{"compound": "C₃Si₅", "space_group": "Cm", "method": "r2SCAN+rVV10", "density of states N(E) averaged over approximately E_F ± 0.2 eV [states/eV per atom]": 0.196}
{"compound": "HgGeO₃", "space_group": "R32", "system": "-3% biaxial strain in the (0001) plane", "method": "PBE+D3(BJ)", "remark": "doubtful", "density of states N(E) averaged over approximately E_F ± 0.2 eV [states/eV per atom]": 0.033}
{"compound": "L10 FePt", "space_group": "P4/mmm", "method": "optB88-vdW", "density of states N(E) averaged over approximately E_F ± 0.2 eV [states/eV per atom]": 0.682, "⟨v_F⟩ [10⁵ m/s]": 4.955, "degree of spin polarisation around E_F [%]": -44.13, "largest on-site spin moment [Bohr magnetons]": 2.932, "experiment": "ordered moment = 2.8 μB (for Fe, by neutron diffraction, on a bulk sample)"}
{"compound": "WSeO₆", "space_group": "P4/mmm", "system": "on the lattice of WMoO6", "method": "DFT (PBE)", "density of states N(E) averaged over approximately E_F ± 0.2 eV [states/eV per atom]": 0.615}
{"compound": "AlBP₂", "space_group": "P3̄m1", "method": "r2SCAN+rVV10", "density of states N(E) averaged over approximately E_F ± 0.2 eV [states/eV per atom]": 0.299}
{"compound": "Li₂AgCd", "space_group": "F4̄3m", "method": "r2SCAN meta-GGA", "density of states N(E) averaged over approximately E_F ± 0.2 eV [states/eV per atom]": 0.352, "⟨v_F⟩ [10⁵ m/s]": 9.657}
{"compound": "CuBiTe₂", "space_group": "R3m", "system": "at 2 GPa", "method": "DFT (PBE)", "density of states N(E) averaged over approximately E_F ± 0.2 eV [states/eV per atom]": 0.361}
{"compound": "Ni₂InSb", "space_group": "Immm", "method": "DFT (PBE)", "density of states N(E) averaged over approximately E_F ± 0.2 eV [states/eV per atom]": 0.555, "⟨v_F⟩ [10⁵ m/s]": 4.816}
{"compound": "Hg₃P₂", "space_group": "Pn3̄m", "method": "optB86b-vdW", "density of states N(E) averaged over approximately E_F ± 0.2 eV [states/eV per atom]": 0.383}
{"compound": "Ag₃BO₃", "space_group": "R32", "method": "rSCAN", "remark": "doubtful: the average over energy may be far from the value at the Fermi level itself, and can even change the other way", "density of states N(E) averaged over approximately E_F ± 0.2 eV [states/eV per atom]": 0.204}
{"compound": "Si5C4Ge", "space_group": "R3m", "method": "r2SCAN meta-GGA", "remark": "doubtful", "density of states N(E) averaged over approximately E_F ± 0.2 eV [states/eV per atom]": 0.089}
{"compound": "Pb₂RuSnO₆", "space_group": "P4/mmm", "method": "DFT (PBEsol)", "density of states N(E) averaged over approximately E_F ± 0.2 eV [states/eV per atom]": 0.357, "degree of spin polarisation around E_F [%]": 10.76, "largest on-site spin moment [Bohr magnetons]": 0.789}
{"compound": "CuZnSe2", "space_group": "R3m", "system": "-2% biaxial strain in the (0001) plane", "method": "LAK", "density of states N(E) averaged over approximately E_F ± 0.2 eV [states/eV per atom]": 0.462, "⟨v_F⟩ [10⁵ m/s]": 4.389}
{"compound": "BiTaTe4", "space_group": "P-6m2", "method": "SCAN", "density of states N(E) averaged over approximately E_F ± 0.2 eV [states/eV per atom]": 0.827}
{"compound": "Ca₂Zr₂Se₃Te₃", "space_group": "Amm2", "method": "rev-vdW-DF2", "density of states N(E) averaged over approximately E_F ± 0.2 eV [states/eV per atom]": 0.207}
{"compound": "corundum-type Ti₂O₃", "system": "-1% biaxial strain in the (10-10) plane", "method": "GFN1-xTB (tight binding)", "density of states N(E) averaged over approximately E_F ± 0.2 eV [states/eV per atom]": 1.759, "energy difference ΔE with respect to the unstrained lattice [meV/atom]": 0.780, "avg. in-plane stress (+ = tension) [GPa]": -2.183}
{"compound": "LaAu", "space_group": "Cmcm", "method": "DFT (PBE)", "density of states N(E) averaged over approximately E_F ± 0.2 eV [states/eV per atom]": 0.726, "⟨v_F⟩ [10⁵ m/s]": 4.391}
{"compound": "Fe₂Co₂Ni", "space_group": "R3m", "method": "DFT (PBEsol)", "density of states N(E) averaged over approximately E_F ± 0.2 eV [states/eV per atom]": 1.080, "degree of spin polarisation around E_F [%]": -39.28, "largest on-site spin moment [Bohr magnetons]": 2.426}
{"compound": "GaAlNAs", "space_group": "P3m1", "method": "r2SCAN+D4", "density of states N(E) averaged over approximately E_F ± 0.2 eV [states/eV per atom]": 0.093}
{"compound": "Co₂Ni₂Ag", "space_group": "R3̄m", "method": "r2SCAN meta-GGA", "density of states N(E) averaged over approximately E_F ± 0.2 eV [states/eV per atom]": 1.000, "degree of spin polarisation around E_F [%]": -73.55, "largest on-site spin moment [Bohr magnetons]": 2.005}
{"compound": "LaCd₂Ge₂", "space_group": "P3̄m1", "method": "DFT (PBE)", "density of states N(E) averaged over approximately E_F ± 0.2 eV [states/eV per atom]": 0.477}
{"compound": "FePb2TaSe6", "space_group": "Fm-3m", "method": "DFT (PBE)", "density of states N(E) averaged over approximately E_F ± 0.2 eV [states/eV per atom]": 0.718, "degree of spin polarisation around E_F [%]": -32.11, "largest on-site spin moment [Bohr magnetons]": 3.129}
{"compound": "Ta₂Nb₃C₂N₃", "space_group": "Amm2", "system": "+2% biaxial strain in the (001) plane", "method": "DFT-LDA", "density of states N(E) averaged over approximately E_F ± 0.2 eV [states/eV per atom]": 0.488, "energy difference ΔE with respect to the unstrained lattice [meV/atom]": 19.38, "avg. in-plane stress (+ = tension) [GPa]": 13.99}
{"compound": "ZrTa2C3", "space_group": "P-3m1", "method": "DFT (PBE)", "density of states N(E) averaged over approximately E_F ± 0.2 eV [states/eV per atom]": 0.286}
{"compound": "NiCd₄", "space_group": "I4/mmm", "method": "DFT (PBE)", "density of states N(E) averaged over approximately E_F ± 0.2 eV [states/eV per atom]": 0.484}
{"compound": "NbTeF₂", "space_group": "P4/mmm", "method": "r2SCAN meta-GGA", "density of states N(E) averaged over approximately E_F ± 0.2 eV [states/eV per atom]": 0.589, "⟨v_F⟩ [10⁵ m/s]": 4.492}
{"compound": "KCuVN₂", "space_group": "P4̄m2", "system": "+2% uniaxial strain along [110]", "method": "DFT (PBE)", "density of states N(E) averaged over approximately E_F ± 0.2 eV [states/eV per atom]": 0.344, "degree of spin polarisation around E_F [%]": 73.04, "largest on-site spin moment [Bohr magnetons]": 0.962}
{"compound": "Hf₃Zr", "space_group": "Pmm2", "system": "at 0.5 GPa", "method": "r2SCAN+SOC", "density of states N(E) averaged over approximately E_F ± 0.2 eV [states/eV per atom]": 0.693, "⟨v_F⟩ [10⁵ m/s]": 3.761}
{"compound": "GaAl₃As₄", "space_group": "P3̄m1", "system": "-1.2% biaxial strain in the (11-20) plane", "method": "DFT-LDA", "density of states N(E) averaged over approximately E_F ± 0.2 eV [states/eV per atom]": 0.292}
{"compound": "Li6NSb", "space_group": "P-6m2", "method": "DFT-LDA", "density of states N(E) averaged over approximately E_F ± 0.2 eV [states/eV per atom]": 0.033}
{"compound": "CdSnSSe", "space_group": "Amm2", "system": "at 6 GPa", "method": "WC", "density of states N(E) averaged over approximately E_F ± 0.2 eV [states/eV per atom]": 0.216, "⟨v_F⟩ [10⁵ m/s]": 4.936}
{"compound": "K₂TiWO₆", "space_group": "P4/mmm", "method": "DFT (PBEsol)", "density of states N(E) averaged over approximately E_F ± 0.2 eV [states/eV per atom]": 0.084}